Calculated properties

TiPtSi in Pnma, #62, axes b < a < c by r2SCAN → unit-cell parameter a 6.352 Å, cell parameter along the b axis 3.792 Å, lattice parameter c 7.348 Å [experiment: a = 6.335, b = 3.801, c = 7.336 Å (powder XRD, on the paper's own axes)]
vacancy-compensated Lu-doped Pca2₁ HfO2, Lu on 6.25% of cation sites and vacancies on 1.56% of O sites, (001) film at 0% biaxial strain, one quasi-random Hf30Lu2O63 cell by r2SCAN (remark: not checked against measurements) → a lattice parameter 5.255 Å, cell parameter b 5.041 Å, lattice constant c 5.083 Å
polar orthorhombic (Pca21) HfO2 with Al on 6.25% of the cation sites and Nb on 6.25% of the cation sites, (001) film at 0% biaxial strain, one quasi-random Hf28Al2Nb2O64 cell by LDA (remark: not checked against measurements) → a lattice parameter 5.179 Å, cell parameter b 4.941 Å, lattice constant c 4.976 Å
hexagonal wurtzite GaN with a cation-site Mg fraction of 4.17% and an anion-site O fraction of 4.17%, stress-free, one quasi-random Ga46Mg2N46O2 cell by HSE06 (remark: not checked against measurements) → a lattice parameter 3.191 Å, lattice constant c 5.180 Å
wurtzite AlN doped with 16.7% In on the cation sites, (0001) film at -3% biaxial strain, one quasi-random Al40In8N48 cell by r2SCAN (remark: not checked against measurements) → a lattice parameter 3.081 Å, lattice constant c 5.194 Å
CrB-type ScSi in Cmcm, #63 by RPBE → unit-cell parameter a 4.0292 Å, cell parameter along the b axis 9.9873 Å, lattice parameter c 3.6944 Å [experiment: a = 3.988, b = 9.882, c = 3.659 Å (powder, experimental cell quoted from ICSD 42946, on the paper's own axes)]
wurtzite ZnO with Li on 25% of the cation sites and Sc on 25% of the cation sites, stress-free, one quasi-random Zn24Li12Sc12O48 cell by PBEsol (remark: not checked against measurements) → a lattice parameter 3.372 Å, lattice constant c 4.745 Å
LuNiGa in Pnma, #62, axes b < a < c by r2SCAN → unit-cell parameter a 6.665 Å, cell parameter along the b axis 4.204 Å, lattice parameter c 7.188 Å
wurtzite GaN doped with 25% B on the cation sites, stress-free, one quasi-random Ga36B12N48 cell by PBEsol (remark: not checked against measurements) → a lattice parameter 3.022 Å, lattice constant c 4.969 Å
SrTiO3–SrSnO3 perovskite superlattice with (111) orientation, 3 and 1 cation planes in turn, stress-free, space group C2/m, pseudocubic axes a ≤ b ≤ c by PBEsol (remark: not checked against measurements; its symmetry isn't settled) → unit cell parameter a 3.915 Å, unit-cell edge length b 3.935 Å, lattice parameter c 3.935 Å, V/Z 60.61 Å^3, mean metal–anion–metal bridging angle between octahedra 166.8 degrees, largest departure of a unit-cell angle from 90° 0.3 degrees
wurtzite Al0.67Sc0.33N co-doped with Mg (8.33% of cation sites) and Hf (8.33% of cation sites), stress-free, one quasi-random Al24Sc16Hf4Mg4N48 cell by HSE06 (remark: not checked against measurements) → a lattice parameter 3.355 Å, lattice constant c 4.926 Å
AlN:Mg,Ta (25 and 12.5 cat%, respectively), layered hexagonal structure with the layers fixed flat, clamped to the wurtzite phase's (0001) plane at +2% biaxial strain, one quasi-random Al30Mg12Ta6N48 cell by PBEsol (remark: not checked against measurements) → a lattice parameter 3.291 Å, lattice constant c 4.368 Å
rutile TiO2, (100) film at -0.5% biaxial strain, space group Pnnm, the ideal rutile cell's axes by LDA (remark: not checked against measurements) → unit cell parameter a 4.582 Å, unit-cell edge length b 4.529 Å, lattice parameter c 2.904 Å, V/Z 30.13 Å^3
rock salt Al0.75Sc0.25N with Ge on 12.5% of the cation sites and compensating vacancies on 4.17% of the cation sites, stress-free, one quasi-random Al28Sc12Ge6N48 cell by PBEsol (remark: not checked against measurements) → a lattice parameter 4.190 Å
polar orthorhombic (Pca21) HfO2 with Ce on 6.25% of the cation sites, (111) film at +1% biaxial strain, one quasi-random Hf30Ce2O64 cell by LDA (remark: not checked against measurements) → a lattice parameter 5.220 Å, cell parameter b 5.030 Å, lattice constant c 5.046 Å
layered h-AlN (constrained flat) with 8.33% B on the cation sublattice and the dopants successively filling adjacent c-planes, stress-free, Al44B4N48 cell by r2SCAN (remark: not checked against measurements) → a lattice parameter 3.234 Å, lattice constant c 4.228 Å